Compound  Symmetry  Case  Theory  Remark  Result  experiment
orthorhombic Mg4RbKAs2S2  C222, #21  -  PBEsol  doubtful: it includes the strain energy of another functional's geometry  energy of mixing from RbMg2AsS and KMg2AsS in the I-4m2 structure 1.552 meV/atom  -
Ti3CN2  C2/m  -  r2SCAN  -  volume 10 Å³ per atom  -
tetragonal TiCa2SiO6  P4/mmm, #123  -  MACE-MPA-0+D3(BJ) (machine-learned potential)  -  volume 10 Å³ per atom  TiCa2SiO6 (Fm-3m): volume 10.17 Å³/atom (diffraction)
monoclinic LaTaO4  P21/c  (001) surface, 7.6 Å film  PBEsol  -  calculated smallest direct gap 4.043 eV  -
tetragonal Ga2PtFe  P4/mmm, #123  -  PBEsol  -  lowest optical phonon at the zone centre (negative if imaginary) 87.58 cm⁻¹  -
Bi2RuFeO6  R3  -  PBEsol  -  calculated band gap 0.0 eV  -
rhombohedral HfBaN2 (11-20)  R3m, #160  9.1 Å thin film  r2SCAN+rVV10  doubtful: it includes the strain energy of another functional's geometry  surface energy 0.9 J/m²  -
tetragonal CuLaOS (100)  P4/nmm, #129  6.0 Å thin film  PBE  -  calculated smallest direct gap 1.418 eV  bulk CuLaOS (tetragonal layered CuLaOS-type, P4/nmm): band gap 3.14 eV (powder, optical absorption edge)
InAs  -  film with its surfaces parallel to the (110) planes, ~9 Å thick  r2SCAN+D4  -  calculated band gap 1.2 eV  -
rhombohedral MnS  R-3m, #166  point defect Se_S, substituted fraction x = 1/14  LDA  -  net spin moment of the cell 0.000 μB; largest spin moment on one atom 4.372 μB  -
monoclinic Al2GeSiO7 (010)  Cm, #8  3.9 Å thin film  PBE  -  calculated band gap 1.1 eV  -
orthorhombic NiCoSi4  Pmmn, #59  neutral point defect Co_Ni, calculated in a cell of 24 atoms  rSCAN  -  density of states within about 0.4 eV of the Fermi level 0.212 states/eV per atom  -
rhombohedral WSiC2  R3m, #160  -  PBE  -  elastic constant C13 115.5 GPa; elastic constant C33 437.3 GPa; elastic constant C44 82.65 GPa; Poisson's ratio (Hill average) 0.277; longitudinal speed of sound in a polycrystal 6.710 km/s; transverse speed of sound in a polycrystal 3.725 km/s  -
triclinic GeSiN2O  P1, #1  point defect Sb_Ge, substituted fraction x = 1/7  PBEsol  doubtful: it relaxed to a cell whose proportions differ from the given one's by over 8%  net spin moment of the cell 1 μB; largest spin moment on one atom 0.218 μB  -
orthorhombic Ag5Mg3  C222, #21  -  PET-OMAD-S (machine-learned potential)  -  volume 17 Å³ per atom  -
orthorhombic MoTiTe4  Pmn21, #31  -  r2SCAN+D3(BJ)  -  lattice constant a 3.494 Å; lattice constant b 6.627 Å; lattice constant c 13.24 Å; density 7.087 g/cm³; mean distance to the nearest neighbour 2.731 Å; mean spacing of the layers 6.620 Å  -
Na3SbO4  P2/c  N substituting for O (5-fold site), 12.5% N  PBE+D3  -  net spin moment of the cell 1 μB; largest spin moment on one atom 0.643 μB  -
trigonal W4SSe7  P3m1, #156  neutral point defect v_Se (site 6 of 7), 36-atom cell, μ_i = μ_i(pure element)  PBE+D3(BJ)  -  formation energy 3.2 eV  -
monoclinic BiSb3Te6  Cm, #8  neutral point defect Te_Sb (site 2 of 3), 30-atom cell, μ_i = μ_i(pure element)  LDA  doubtful: it includes the strain energy of another functional's geometry  formation energy 0.7 eV  -
SrAlSi  P-6m2  neutral Sr vacancy, 24-atom cell, from the pure elements  PET-OMat-S (machine-learned potential)  -  formation energy 2.4 eV  -
monoclinic ZnLi2GeO4  C2/m, #12  -  rigid-ion Morse (force field)  without LO-TO splitting  highest zone-center phonon frequency 820 cm⁻¹  -
CaAl2Si2  P-3m1  neutral Ca vacancy, under +1% of biaxial strain in the (0001) plane, 30-atom cell, from the pure elements  LDA  doubtful: it includes the strain energy of another functional's geometry  formation energy 3.8 eV  -
trigonal Ge7C  P3m1, #156  point defect In_Ge (site 5 of 7), substituted fraction x = 1/28  rev-vdW-DF2  -  density of states within about 0.4 eV of the Fermi level 0.161 states/eV per atom  -
WGe2  I4/mmm  (110) surface, 11.7 Å film  RPBE  doubtful: it includes the strain energy of another functional's geometry  surface energy 1.5 J/m²  -
In3Al2PAs4  Cm  (010) surface, 8.4 Å film  HSE03  -  calculated band gap 1.8 eV  -
monoclinic Al2GaIn5N8  Pm, #6  -  MACE-MPA-0 (machine-learned potential)  -  volume 14 Å³ per atom  -
cubic PdSe2  -  point defect Sb_Se, substituted fraction x = 1/16  AM05  -  density of states within about 0.4 eV of the Fermi level 0.545 states/eV per atom  -
B2 AlNi  -  point defect Pb_Al, substituted fraction x = 1/16  PBEsol  -  density of states within about 0.4 eV of the Fermi level 0.420 states/eV per atom  -
orthorhombic SnGeTi2O8  Pmmm, #47  -  rigid-ion Morse (force field)  -  shear modulus (Hill average) 132.8 GPa; Young's modulus (Hill average) 335.8 GPa; highest zone-centre vibration of the computed cell 911.2 cm⁻¹  -
orthorhombic Al2GaIn5P8  Amm2, #38  -  PBE  -  formation energy -0.3 eV per atom  -
SiGe  C2/m  (001) surface, 20.1 Å film, hydrogen-capped  PBE  -  electron affinity 3.8 eV  -
rhombohedral In2Ga3Sb5  R3m, #160  -  r2SCAN  doubtful  density of states within about 0.4 eV of the Fermi level 0.031 states/eV per atom  -